orthorhombic Au₂AgIn (Pmm2) by GGA-PBEsol → volume 17.9 Å³ per atom
monoclinic SnSi₃O₈ (C2/m), +0.5% biaxial strain in the (100) plane by GGA-PBE → volume 9.1 Å³ per atom
cubic niobium carbide, at 3 GPa by PET-MAD-S 1.6 (machine-learned potential) → volume 11.2 Å³ per atom [expt.: NbC (Fm-3m) at ambient pressure: volume = 11.16 Å³/atom (diffraction)]
La2CoCuSb4 (P-4m2) by PET-OMat-S (machine-learned potential) → bulk modulus 65 GPa
monoclinic TiMo₂NiGe₈ (Pm), -1% biaxial strain in the (010) plane by GGA-PBE → longest distance from Ti to its first shell of neighbours 2.740 Å, strain normal to the (010) plane 0.744 %
monoclinic In₄PAs₂Sb (Pm) by MACE-MPA-0 (machine-learned potential) → bulk modulus 51 GPa
tetragonal LiVF₄ (I4₁md) by GGA-PBE → largest spin moment on one atom 1.830 μB
tetragonal Hg₅S₄Se (I4̄m2) by PET-MAD-S 1.6 (machine-learned potential) → elastic constant C44 19.51 GPa, Poisson's ratio (Hill average) 0.391, longitudinal speed of sound in a polycrystal 3.032 km/s, transverse speed of sound in a polycrystal 1.285 km/s, elastic Debye temperature 144.4 K
hexagonal NbCu₂ (P6₄22), at 4.5 GPa by GGA-PBE → density of states within about 0.2 eV of the Fermi level 0.647 states/eV per atom
antimony telluride, 2D sheet by PW91 → electron affinity 4.01 eV
SnGeSi5C5 (Cm), -1% biaxial strain in the (001) plane by GGA-PBEsol → density of states within about 0.4 eV of the Fermi level 0.148 states/eV per atom, energy relative to the unstrained cell 2.000 meV/atom, mean in-plane stress, positive in tension -1.953 GPa
B8 iron(II) oxide (P6₃/mmc) by r²SCAN → density of states within about 0.2 eV of the Fermi level 0.667 states/eV per atom, mean Fermi velocity 2.054 10⁵ m/s, largest spin moment on one atom 3.518 μB [expt.: FeO (Fm-3m): ordered moment = 4.03 μB (for Fe, for the composition Fe₀.₉₉O, at 8 K, by neutron diffraction, on a powder)]